DFT results

With PET-MAD-S 1.6 (machine-learned potential), we obtain for PtCuAgZn (P4mm) an atomic volume of 14.4 A^3/atom. Calculations on RaSr2Se3 (P-3m1) (+1% biaxial strain in the (11-20) plane) with DFT-PBEsol yield an atomic volume of 32.9 A^3/atom. With DFT-HSE06, we obtain for Cd2Zn3S3Te2 (R3m) an atomic volume of 25.6 A^3/atom. With MACE-MPA-0 (machine-learned potential), we obtain for ZnCd4S2Te3 (R3m) an atomic volume of 31.0 A^3/atom. Calculations on calcium fluoride (Fm-3m) with HISS+SOC yield an atomic volume of 13.5 A^3/atom. Experimentally, it has a volume of 13.59 Å³/atom (diffraction). Calculations on HfTa2V3C6 (P4/mmm) with DFT-PBEsol yield an atomic volume of 10.2 A^3/atom. Calculations on NiAs-type PtSn (P63/mmc) (-0.75% biaxial strain in the (0001) plane) with PET-OMat-S (machine-learned potential) yield an atomic volume of 20.6 A^3/atom. Experiment gives unstrained PtSn (P63/mmc) a volume of 19.78 Å³/atom (diffraction). Calculations on Ta3MoSi2 (Fmm2) with vdW-DF3-opt2 yield an atomic volume of 15.6 A^3/atom. With DFT-PBEsol, we obtain for Ca5SeS3Te (Cm) an atomic volume of 24.7 A^3/atom. With DFT-r2SCAN, we obtain for Hg2CdZnTe4 (I-4) an atomic volume of 33.5 A^3/atom. With PET-OMat-S (machine-learned potential), we obtain for MgZn2Se2Te (Imm2) an atomic volume of 26.8 A^3/atom. Calculations on Zr2AlC (R3m) with OFR2 yield an atomic volume of 17.1 A^3/atom. Calculations on Pd3Si2 (R-3m) (+1.2% biaxial strain in the (0001) plane) with DFT-r2SCAN yield an atomic volume of 14.5 A^3/atom. With DFT-HSE06, we obtain for VNbMoP3 (R3) an atomic volume of 14.2 A^3/atom. With DFT-r2SCAN, we obtain for In2GaN3 (P3m1) an atomic volume of 14.2 A^3/atom. With DFT-PBEsol, we obtain for Bi5SbWO12 (P1) (+3% biaxial strain in the (010) plane) an atomic volume of 15.6 A^3/atom.